Crystal; Space group; Case; Theory; Result; lab value
Mg2RuAg; P4/mmm; -; GGA-PBEsol; "elastic constant C33 138.1 GPa; elastic constant C44 75.01 GPa; highest Γ-point phonon frequency of the simulation cell 317.9 cm^-1; Poisson's ratio (Voigt–Reuss–Hill average) 0.278; longitudinal wave velocity of the polycrystalline aggregate 5.122 km s⁻¹; transverse acoustic velocity vT in polycrystalline form 2.840 km s⁻¹"; -
NaRhSe₂; R3̄m, #166; -; GGA-PBEsol; "elastic constant C33 61.55 GPa; elastic constant C44 22.27 GPa; Poisson's ratio (Voigt–Reuss–Hill average) 0.292; longitudinal wave velocity of the polycrystalline aggregate 4.019 km s⁻¹; transverse acoustic velocity vT in polycrystalline form 2.180 km s⁻¹; Debye characteristic temperature from elastic data 266.4 K"; -
HfNbSe₂Te₂; P3m1, #156; -; r2SCAN+rVV10; "elastic constant C33 40.21 GPa; elastic constant C44 13.84 GPa; Poisson's ratio (Voigt–Reuss–Hill average) 0.213"; -
RhAuIn₄; P4/mmm, #123; -; GGA-PBEsol; "elastic constant C33 121.6 GPa; elastic constant C44 29.14 GPa; Poisson's ratio (Voigt–Reuss–Hill average) 0.368; longitudinal wave velocity of the polycrystalline aggregate 3.635 km s⁻¹; transverse acoustic velocity vT in polycrystalline form 1.659 km s⁻¹; Debye characteristic temperature from elastic data 198.9 K"; -
ZnSiO3; R3c; -; GGA-PBEsol; "elastic constant C33 380.6 GPa; elastic constant C44 127.4 GPa; highest Γ-point phonon frequency of the simulation cell 812.6 cm^-1; median of the energy distribution of optical transitions 11.35 eV; Poisson's ratio (Voigt–Reuss–Hill average) 0.255; longitudinal wave velocity of the polycrystalline aggregate 8.918 km s⁻¹"; -
BaSrMg₂Co₂Ga₄; P4/mmm, #123; (1+1) SL; GGA-PBEsol; "elastic constant C33 149.6 GPa; elastic constant C44 20.86 GPa; Poisson's ratio (Voigt–Reuss–Hill average) 0.250; longitudinal wave velocity of the polycrystalline aggregate 4.657 km s⁻¹; transverse acoustic velocity vT in polycrystalline form 2.690 km s⁻¹; Debye characteristic temperature from elastic data 324.0 K"; -
AlB2-type HfB₂; -; -; GGA-PBEsol; "elastic constant C33 468.9 GPa; elastic constant C44 276.7 GPa; Poisson's ratio (Voigt–Reuss–Hill average) 0.133; longitudinal wave velocity of the polycrystalline aggregate 7.273 km s⁻¹; transverse acoustic velocity vT in polycrystalline form 4.734 km s⁻¹; Debye characteristic temperature from elastic data 723.8 K"; Poisson's ratio = 0.12 (polycrystal), Debye temperature = 499 K (calorimetric, low-temperature heat capacity)